Computed values

PBE+D3(BJ) gives a two-dimensional (2D) nanosheet of BrIMg (P3m1) (3-layer) an average nearest-neighbor distance of 2.773 Å, a geometric thickness (center to center of the outermost atoms) of 16.27 Å and an average interlayer distance d of 6.542 Å. LAK gives CuLi₂S₄V (P4̄2m) a harmonic average of the effective mass of holes over crystal directions of 1.805 m_0. DFT-PBE gives CHf₂N₂Ti (P3̄m1) a frequency of the lowest Γ-point optical mode (negative values denote imaginary frequencies) of 113.8 1/cm. HSE06@PBE predicts that the (110) surface of argutite (germanium(IV) oxide) (film thickness 15.9 Å) has a calculated Eg^dir of 2.874 eV. Experimentally, bulk GeO2 (rutile, P42/mnm) has a band gap of 4.68 eV (10 K, optical absorption). DFT-PBE predicts that Te replacing I (3-fold site) in strontium diiodide (Pnma) (site fraction 1/16) (remark: doubtful) has a maximum atom-resolved spin moment of 0.332 μB. PBE+D3(BJ) predicts that Bi replacing Sn in O₄SiSn (Cmmm) (site fraction 1/4) (remark: doubtful) has a total spin moment per cell of 0.253 μB and a maximum atom-resolved spin moment of 0.055 μB. DFT (LDA) predicts that Nb replacing Hf in a sheet of hafnium chloronitride (site fraction 1/8) has a work function φ of 4.77 eV. DFT-PBE gives the (112̄0) surface of CoRh (R3̄m) (film thickness 4.0 Å) a work function φ of 4.34 eV. DFT (LDA) gives Mo₃N₂W (Pmm2) an electronic density of states near the Fermi level (within about 0.4 eV) of 0.611 states/eV per atom. PBE+D3(BJ) predicts that Ge substituting for Al (site 1 of 2) in Ga3AlSb4 (Pm) (1 in 4) (remark: doubtful: it includes the strain energy of another functional's geometry) has a ΔE_sub of 0.82 eV. DFT (LDA) predicts that COSSi₂ (Cc) (remark: doubtful: it includes the strain energy of another functional's geometry) has a formation enthalpy of -0.96 eV/atom. revPBE gives the (111) surface of molybdenum (film thickness 6.3 Å) a calculated electronic band gap of 0.00 eV. Measurements on bulk Mo (Im-3m) find a band gap of 0 eV (a metal, no gap). DFT-PBEsol gives the (110) surface of CoHfSi (F4̄3m) (film thickness 10.1 Å) a net magnetization of 0.00 μB/atom. PET-OMat-S (machine-learned potential) gives N₂TiV (P4/mmm) a frequency of the lowest Γ-point optical mode (negative values denote imaginary frequencies) of 158.1 1/cm. PET-MAD-S 1.6 (machine-learned potential) predicts that the (110) surface of MgCuSn (F-43m) (8.7 Å film) has a surface energy γ of 1.06 J/m². AM05 predicts that TiNbAl6 (Cmmm) (remark: doubtful: it includes the strain energy of another functional's geometry) has a ΔE_mix vs. I4/mmm NbAl₃ and I4/mmm TiAl₃ of 0.970 meV per atom.